First-principles data

1. K3PdCl5 [Pnma]: r2SCAN+rVV10 computed VBM–CBM gap 1.9 eV
2. TlIrBaH6 [F-43m]: r²SCAN computed VBM–CBM gap 2.1 eV
3. Y3CdTe4 [Pm-3m]: PBE computed VBM–CBM gap 0.0 eV
4. ZnRbPS4 [I-4]: HSE06 computed VBM–CBM gap 3.8 eV
5. Cu2AgSe2 [P-42_1m]: r²SCAN computed VBM–CBM gap 0.0 eV
6. SrCaI2F2 [P4mm]: HSE06 computed VBM–CBM gap 5.2 eV
7. KNaV2O6 [R-3]: HSE06 computed VBM–CBM gap 4.1 eV
8. HgLiNaS2 [P3m1]: evGW0 computed VBM–CBM gap 2.2 eV
9. YCaS2 [I4_1/amd]: r²SCAN computed VBM–CBM gap 0.0 eV
10. Hf2S [P63/mmc]: r2SCAN+rVV10 computed VBM–CBM gap 0.0 eV
11. NbBaS3 [P6_3/mmc]: HSE06 computed VBM–CBM gap 0.0 eV
12. BiThO6I [Pc]: HSE06 computed VBM–CBM gap 3.0 eV
13. Cs2AgBiCl6 double perovskite [Fm-3m]: DD-r2SCANH with spin-orbit coupling computed VBM–CBM gap 3.3 eV [experiment: band gap = 2.77 eV (elpasolite (double perovskite), powder, indirect)]
14. Zr4PdZn [Cmmm]: PBE computed VBM–CBM gap 0.0 eV
15. alpha-LiFeO2-type lithium indium oxide: HSE06 computed VBM–CBM gap 3.4 eV [experiment: optical gap = 4.0 eV (from a Tauc plot, at an unstated temperature, by diffuse reflectance, on a powder)]
16. double perovskite ScBa2SbO6: DD-r2SCANH with spin-orbit coupling computed VBM–CBM gap 6.4 eV [experiment: band gap = 4.2 eV (powder, diffuse reflectance)]
17. CaMn2As2 [P63/mmc]: HSE06 computed VBM–CBM gap 0.7 eV
18. TcScC2 [R-3m]: r²SCAN computed VBM–CBM gap 0.0 eV
19. TlKCl4 [I4_1/a]: DD-RSH-CAM with spin-orbit coupling computed VBM–CBM gap 5.6 eV
20. strontium indate [Fd-3m]: HSE06 computed VBM–CBM gap 3.3 eV [experiment: SrIn2O4 (tunnel structure, Pnma): band gap = 3.6 eV]
21. BaBeSiO4 [Cm]: HSE06 computed VBM–CBM gap 6.3 eV
22. Ag3LiO2 [Ibam]: r²SCAN computed VBM–CBM gap 1.0 eV
23. CF5Cl [Pm]: HSE06 computed VBM–CBM gap 4.5 eV
24. NaCsAsH [P3m1]: GW (G0W0@r2SCAN) computed VBM–CBM gap 2.4 eV